rVV10 predicts that C9H7P3 (space group P-1, no. 2) (under biaxial strain of +2% in the (001) plane) has a volume of 13.2 Å³/atom.

DFT-PBEsol gives Ga3As2Sb (space group P-3m1, no. 164) (lattice fixed to that of In3As2Sb) a density of states within about 0.2 eV of the Fermi level of 0.512 states/eV per atom.

r2SCAN+D3(BJ) gives C10H10I4N2Pt (space group C2/m, no. 12) (remark: doubtful) a mean electronic relative permittivity of 4.672 and a long-wavelength refractive index (mean over directions) of 2.162.

optB88-vdW predicts that BaAu2SiSe4 (space group I222, no. 23) has a volume of 28.2 Å³/atom.

PET-OMAD-S (machine-learned potential) predicts that AuAg2Sb4 (space group C2/m, no. 12) has a bulk modulus of 74 GPa.

DFT-PBEsol gives C14 TaCo2 a volume of 12.2 Å³/atom. Measurements on TaCo2 (Fd-3m) find a volume of 12.59 Å³/atom (diffraction).

RPA@PBEsol predicts that Ni5Al3 (space group P3m1, no. 156) (ferromagnetic configuration) (remark: doubtful: it includes the strain energy of another functional's geometry) has an energy of formation of -0.12 eV/atom.

DFT (r2SCAN) gives YTi2BiO6 (space group I4mm) an energy of formation of -2.77 eV/atom.

DFT (LDA) predicts that NiAg6Al (space group P4/mmm, no. 123) has a density of states within about 0.2 eV of the Fermi level of 0.435 states/eV per atom.

DFT-PBEsol gives YPd2Ge2 (space group I4/mmm, no. 139) a reflectance at 589 nm of 45.49 %, a refractive index at 589 nm of 2.120, an extinction coefficient at 589 nm of 2.413, a refractive index at 193 nm of 1.722 and an extinction coefficient at 193 nm of 1.925.

OFR2 gives TlAgCdS2 (space group P2/c) a computed smallest direct gap of 1.940 eV.

MACE-MPA-0 (machine-learned potential) gives LaCeCu2Sn2 (space group P-6m2, no. 187) a lowest optical phonon at the zone centre (negative if imaginary) of -38.86 cm⁻¹.

DFT-PBEsol predicts that potassium cyanide (space group Cc, no. 9) (at a pressure of 1.5 GPa) has an onset of strong absorption (10 per μm) of 6.103 eV, a reflectance at 589 nm of 5.537 %, a refractive index at 589 nm of 1.615, an extinction coefficient at 589 nm of 0.000, a refractive index at 193 nm of 2.067 and an extinction coefficient at 193 nm of 0.260. In experiments on KCN (cubic, Fm-3m) at ambient pressure, the refractive index is 1.41 (at 589 nm).

TASK gives Mg2MoO5 (space group Cmcm, no. 63) (at a pressure of 5 GPa) a computed band gap of 2.28 eV.

MACE-MPA-0 (machine-learned potential) predicts that CoNiGeSi (space group Pm) (-0.5% biaxial strain in the (001) plane) has a volume of 12.5 Å³/atom.

DFT-PBEsol gives Ca2Ge4Se3S3 (space group P2/m, no. 10) a mean electron mass of 0.20 m_e.